Q: What does HSE06 give for orthorhombic MoSi6W2 (space group #21) (biaxially strained by +3% in the (001) plane)?
A: The computed energy gap is 0.32 eV.

Task: estimate the HSE06@PBE result for 1T-HfS2 (space group P-3m1) (-3.6% biaxial strain in the (0001) plane, other dimensions held).
Answer: computed energy gap 1.25 eV
Experiment gives unstrained HfS2 (1T, CdI2-type, P-3m1) a band gap of 1.99 eV (300 K, optical absorption).

Q: What does PBE give for MgZn2O3 (space group P63mc) (remark: doubtful: it includes the strain energy of another functional's geometry)?
A: The formation energy is -1.81 eV atom⁻¹.

Task: estimate the PBEsol result for monoclinic ordered In0.5Ga0.5P0.5As0.5 (space group #6) (biaxially strained by -1.5% in the (100) plane).
Answer: maximum first-shell bond length around indium 2.585 Å and out-of-plane strain ε⊥ for the (100) orientation 0.849 %